compound, space group, case, functional, remark, result, experiment
Al5As2Sb3, "R3m, No. 160", -, PET-OMat-S (machine-learned potential), -, minimum optical phonon frequency ω_min at the Γ point (imaginary modes negative) 39.14 cm^-1, -
NaAg4Cl5, "I4/mmm, No. 139", -, DFT-PBEsol, -, average volume per atom 20.5 Å3/atom, -
MgAg2SiS4, I-4, -, HISS, -, average volume per atom 21.7 Å3/atom, -
ZnAl2SeTe3, "P1, No. 1", -, HISS+SOC, -, average volume per atom 29.0 Å3/atom, -
In6Sb2SeS3, "Amm2, No. 38", -, TM, doubtful: it includes the strain energy of another functional's geometry, ΔE_mix vs. I4/mmm In3SbSe2 and I4/mmm In3SbS2 1.231 meV atom⁻¹, -
CaVZnF6, "P312, No. 149", +3.6% biaxial strain parallel to (0001), DFT-HSE06, -, max. atomic spin moment ms 2.464 Bohr magnetons; energy relative to the unstrained structure 10.74 meV atom⁻¹; average of the two in-plane principal stresses (tension taken as positive) 3.605 GPa, -
zinc diarsenide, "Pna2_1, No. 33", -, DFT-PBEsol, -, average volume per atom 23.0 Å3/atom, ZnAs2 (P21/c): volume 23.29 Å³/atom (diffraction)
La4AlPt3Ge4, "C2, No. 5", -, PET-OMAD-S (machine-learned potential), -, S-wave velocity of the polycrystalline material 1.973 km s⁻¹; elastic Debye temperature θD 233.0 K, -
CaPdAl6, P4/mmm, -1.6% biaxial strain in the (001) plane, DFT-r2SCAN, -, strain perpendicular to the (001) plane 1.755 %, -
lanthanum yttrium oxide, "R-3, No. 148", -, optPBE-vdW, -, average volume per atom 16.3 Å3/atom, -
RbNaAsH, "P3m1, No. 156", lattice parameters set to CsNaAsH values, DFT-PBEsol, without LO-TO splitting, highest-frequency Γ mode without LO–TO splitting 1907 cm^-1, -
Sr4Ti3O10, "I4/mmm, No. 139", +1% biaxial strain parallel to (001), DFT-r2SCAN, -, minimum optical phonon frequency ω_min at the Γ point (imaginary modes negative) -108.1 cm^-1; direction-averaged optical dielectric constant 5.090; mean long-wavelength refractive index 2.256; birefringence (ne − no) -0.028, "unstrained Sr4Ti3O10 (I4/mmm): electronic permittivity 4.7 (powder, infrared reflectivity fit)"